Compound; Space group; Case; Theory; Remark; Highest optical phonon frequency at Γ [1/cm]; experimental value
LiRuSb2O6; R3, No. 146; on the lattice of LiRuBi2O6; PBEsol; without LO-TO splitting; 556; -
WReS3Te; P3m1, No. 156; +2.25% shear strain between [0001] and [1-100]; rVV10; without LO-TO splitting; 405; -
chalcopyrite magnesium silicon arsenide; I-42d, No. 122; -3% biaxial strain in the (001) plane; PBEsol; without LO-TO splitting; 394; -
Ti4RuPd; P4/mmm, No. 123; -; HISS; without LO-TO splitting; 367; -
CuCd2GaSe4; I-4, No. 82; -; HSE06; without LO-TO splitting; 245; -
rutile GeO2; P42/mnm; +6.75% shear strain between [001] and [110]; rigid-ion Morse (force field); without LO-TO splitting; 983; unstrained GeO2 (rutile-type, P42/mnm): highest zone-centre phonon = 873 cm⁻¹ (300 K, micro-Raman spectroscopy)
W2NiAl3; R-3m, No. 166; -; CHGNet 0.3.0 (machine-learned potential); without LO-TO splitting; 469; -
GaAl6Sb3As4; C2/m, No. 12; -; PET-OMat-S (machine-learned potential); without LO-TO splitting; 271; -
Pb4ZnS5; R-3m, No. 166; -; PET-MAD-S 1.6 (machine-learned potential); without LO-TO splitting; 268; -
1T-palladium diselenide; P-3m1, No. 164; +0.75% shear strain between [0001] and [1-100]; PET-OMat-S (machine-learned potential); without LO-TO splitting; 228; unstrained PdSe2 (orthorhombic puckered pentagonal layered, Pbca): highest zone-centre phonon = 271.5 cm⁻¹ (300 K, Raman)
SnPt2Se6; P-3m1, No. 164; -; HSE06+D3(BJ); without LO-TO splitting; 268; -
AsSCl; P21/m; -; rVV10; without LO-TO splitting; 319; -